Computed values

| compound | space group | system | expt. | theory | remark | computed smallest direct gap [eV] |
|---|---|---|---|---|---|---|
| delafossite ScCuO$_2$ | R-3m | - | optical gap = 3.88 eV (3-layer polytype, powder, UV-vis absorption spectra) | HSE06+D3(BJ)-ATM | - | 3.647 |
| InGa$_2$P$_3$ | Imm2 | - | - | HSE06@PBE | - | 2.084 |
| cinnabar-type HgSe | P3221 | +2.25% biaxial strain in the (0001) plane | unstrained HgSe (F-43m): band gap = 0.0 eV (zero-gap material) | LDA | - | 0.726 |
| Zn$_4$Se$_3$Te | Cm | - | - | HSEsol | - | 1.980 |
| Si$_3$Ge$_5$ | P-43m | - | - | PBE | - | 0.549 |
| YIn4N5 | I4/m | +1.5% biaxial strain in the (001) plane | - | HSE06@PBE | - | 1.491 |
| cubic perovskite yttrium monoaluminate | - | under 2.5 GPa pressure | - | HSE06 | - | 5.106 |
| Y$_2$ScNbO$_7$ | Cm | biaxial ε$_∥$ = +2.4%, (010) plane | - | LDA | - | 4.097 |
| GeSiO$_4$ | P6$_3$mc | - | - | r2SCAN+D3(BJ) | - | 4.773 |
| pyrite-type CdS$_2$ | - | +2% strain applied along the [111] axis | - | HSE06@PBE | - | 2.409 |
| Sc3Al2InN6 | P31m | - | - | r2SCANh | - | 3.663 |
| thallium tetrafluoroaluminate | P4/mmm | - | - | LDA | - | 4.175 |
| BiSb$_5$Se$_3$Te$_6$ | - | freestanding sheet, -1.5% uniaxial strain along the shortest lattice vector | - | PBEsol | - | 0.867 |
| Pb$_3$S$_2$Se | I4/mmm | - | - | PBEsol | - | 0.152 |
| HfTi$_3$Se$_8$ | I-42m | using the HfZr$_3$Se$_8$ cell parameters | - | PBEsol | doubtful: the gap is so narrow that the bands may be crossed or inverted | 0.146 |
| Cu2O | Pn-3m | +1.5% shear strain between [001] and [110] | unstrained Cu2O (Pn-3m): band gap = 2.17 eV (yellow series) | HSE06 | - | 1.943 |
| LuNbO4 | Cmmm | - | - | PBEsol | - | 2.293 |
| In$_2$Ga$_2$SSe$_3$ | - | freestanding sheet, +1.5% in-plane biaxial strain | - | RPBE | - | 1.710 |
| thallium lead triiodide | Pm-3m | - | TlPbI3 (Cmcm): band gap = 2.25 eV (single crystal) | HSE06 | - | 1.928 |
| SnTiO$_3$ | R-3 | - | - | HSE06 | - | 2.902 |
| mullite-type Bi$_2$Al$_4$O$_9$ | - | - | - | PBEsol | - | 2.679 |
| Sn3S4Se2 | P-3m1 | P-3m1 order with 33% unlike pairs | - | LDA | - | 1.040 |
| InGa3P4 | R3m | +2.4% uniaxial strain along [1-100] | - | revTPSS | - | 0.843 |
| rock-salt strontium monotelluride | - | (001) in-plane biaxial strain of +1.6%, no out-of-plane cell relaxation | unstrained SrTe (Fm-3m): smallest direct gap = 3.6 eV (optical spectroscopy) | GW (G₀W₀@PBE) | - | 3.553 |